| Formula | Symmetry | System | Theory | Result | observed |
|---|---|---|---|---|---|
| high-temperature hexagonal barium aluminum oxide | - | -1.5% strain applied along the [0001] axis | v2-sregTM | theoretical smallest valence-to-conduction band gap at the same k-point 4.001 eV | BaAl2O4 (P63): optical gap 6.5 eV (roughly, at 10 K, by ultraviolet excitation spectroscopy, on a powder) |
| Pb$_{2}$SrS$_{3}$ | P$\bar{3}$m1 | using the Ba$_{2}$SrS$_{3}$ cell parameters | DD-RSH-CAM | theoretical smallest valence-to-conduction band gap at the same k-point 2.014 eV | - |
| Ti$_{3}$Si$_{4}$C$_{7}$ | R3m | biaxially strained by -2% in the (10$\bar{1}$0) plane | DFT-HSE06 | theoretical smallest valence-to-conduction band gap at the same k-point 1.809 eV; E(ε) − E(0) 13.09 meV/atom; average in-plane stress (tensile positive) -9.390 GPa | - |
| aluminium orthovanadate | F$\bar{4}$3m | biaxially strained by -1% in the (001) plane | DFT-PBEsol | theoretical smallest valence-to-conduction band gap at the same k-point 3.565 eV | - |